crystal; space group; case; functional; remark; result; measured
CrLa₂O₆ (001); C2/c, No. 15; film thickness 4.0 Å; HSE06; -; theoretical direct band gap 4.120 eV; bulk CrLa2O6 (C2/c): band gap = 2.39 eV (powder, diffuse reflectance absorption edge)
Ga₅In₂Sb₇; P1, No. 1; substitutional Si on the In site (SiIn), on 1 of 4 sublattice sites; MS1; -; theoretical energy separation between the highest filled and lowest empty states 0.000 eV; -
Ga₄InN₃PSb; Cm, No. 8; -; PET-OMat-S (machine-learned potential); -; heat of formation -0.09 eV per atom; -
Ta3Nb8; C2/m; neutral Nb vacancy (next to 7 Nb and 1 Ta), 33-atom cell, Ta-rich; r²SCAN; -; energy of formation 2.97 eV; -
Ni₄RhTa; F-43m, No. 216; neutral vacant Ni site (VNi), 24-atom simulation cell, with respect to the elemental phases; HSE06; doubtful: it includes the strain energy of another functional's geometry; energy of formation 1.34 eV; -
Cu₄Pd₇Ti; P-3m1, No. 164; -; EAM (force field); -; V/N 14.5 Å³/atom; -
Pb₃SSeTe; P3m1, No. 156; substitutional As on the Se site (AsSe) (site 2 of 2), on 1 of 6 sublattice sites; HSE06; -; "theoretical largest spacing between adjacent energy levels near the Fermi level 0.686 eV; theoretical energy separation between the highest filled and lowest empty states 0.000 eV"; -
IrCo2Cu2Al5; C2/m; Si substituting for Al (next to 3 Al, 3 Co, 3 Cu and 2 Ir), 1 in 15; rVV10; -; near-Fermi-level density of states (DOS, window half-width ≈ 0.4 eV) 0.442 states/eV per atom; -
RuTa₁₁; Immm, No. 71; -; HSE06; -; theoretical band gap 0.00 eV; -
SrAl4O7; C2/c; -; LDA; doubtful: it includes the strain energy of another functional's geometry; heat of formation -3.41 eV per atom; -
Hg4Zn3Se2Te5; Cm; In substituting for Hg (site 3 of 4), 1 in 12; r²SCAN+D3(BJ)-ATM+SOC; doubtful: it includes the strain energy of another functional's geometry; substitution energy E_sub -0.04 eV; -
Se₃Te₄Y₈Zn; R-3m, No. 166; -; PBEsol; -; near-Fermi-level density of states (DOS, window half-width ≈ 0.4 eV) 0.461 states/eV per atom; -
Zr3Mn2Au; P4/mmm; -; HSE06; doubtful: it includes the strain energy of another functional's geometry; heat of formation 0.22 eV per atom; -
GaO₃V (010); Cmcm, No. 63; film thickness 18.1 Å; HSE06; not the ground state; maximum spin magnetic moment on a single atom 1.725 μ_B; -
AlMnPtTi; F-43m, No. 216; substitutional Ag on the Pt site (AgPt), on 1 of 8 sublattice sites; r²SCAN; doubtful; "total spin moment m_s of the cell 0.407 μ_B; maximum spin magnetic moment on a single atom 0.043 μ_B"; -
2H-chromium disulfide; -; -; PBEsol+DMFT; -; "largest long-lived d-shell local moment in the paramagnetic state 0.000 μ_B; largest equal-time local magnetic moment of any d shell 1.920 μ_B"; -
S₂SeTeW₂; Cm, No. 8; two-dimensional crystal, 1-layer-thick film; N12-SX; -; theoretical band gap 2.06 eV; -
calcium hexafluorosilicate (CaSiF₆); R-3, No. 148; neutral vacant Ca site (VCa), 32 atoms per supercell; r²SCAN+D3(BJ)-ATM; -; "total spin moment m_s of the cell 2 μ_B; maximum spin magnetic moment on a single atom 0.204 μ_B"; -
LiCu2SbSe4; I-42m; Mg substituting for Sb, 1 in 4; PET-OMat-S (machine-learned potential); -; substitution energy E_sub -0.88 eV; -
Cr₃V₂; I4/mmm, No. 139; neutral Cr antisite on the vanadium site (Cr_V), V-rich case, periodic cell with 25 atoms; r²SCAN; -; energy of formation 0.27 eV; -
Ag₂Al (010); Cm, No. 8; film thickness 8.7 Å; HISS; doubtful: it includes the strain energy of another functional's geometry; surface formation energy 1.00 J m⁻²; -
Mg8La; I4/mmm; (110) surface, 6.8 Å film; r²SCAN; -; vacuum work function 3.44 eV; -
Pd₇Ti₃ (100); C2/m, No. 12; film thickness 13.7 Å; r²SCAN+SOC; -; vacuum work function 3.56 eV; -
La2RuNi3; R-3m; -; HSE06; -; near-Fermi-level density of states (DOS, window half-width ≈ 0.4 eV) 0.525 states/eV per atom; -
AgCu₂La₈ (010); C2/m, No. 12; film thickness 7.7 Å; HSE06; -; near-Fermi-level density of states (DOS, window half-width ≈ 0.2 eV) 1.004 states/eV per atom; -
Mg4GaSn; P4/mmm; (101) surface, 15.2 Å film; HISS; -; vacuum work function 3.74 eV; -
BiMnO₅V; P-1, No. 2; substitutional W on the vanadium site (W_V), on 1 of 4 sublattice sites; DSH; -; "theoretical largest spacing between adjacent energy levels near the Fermi level 3.998 eV; theoretical energy separation between the highest filled and lowest empty states 3.998 eV; total spin moment m_s of the cell 1 μ_B; maximum spin magnetic moment on a single atom 4.668 μ_B"; undoped BiMnO5V (P-1): band gap = 1.8 eV (powder, diffuse reflectance)
Au₃Ba₂In₉Sr; Fmm2, No. 42; -; r²SCAN; -; heat of formation -0.59 eV per atom; -
Al₃Ga₃N₄P₂; P-4m2, No. 115; substitutional Se on the P site (SeP), on 1 of 8 sublattice sites; r²SCAN; -; substitution energy E_sub 0.85 eV; -
Mg12PtIn3; P4/mmm; Cd substituting for In (site 2 of 2), 1 in 6; HSE06; doubtful: it includes the strain energy of another functional's geometry; substitution energy E_sub 0.15 eV; -
P₃Pd₂Pt₂Sr₂ (100); I-4m2, No. 119; film thickness 4.2 Å; HSE06; -; theoretical band gap 0.00 eV; -
Ge₆Hf₂Ta; C222, No. 21; -; PBEsol; -; lowest zone-center optical phonon frequency (negative if imaginary) 77.06 cm^-1; -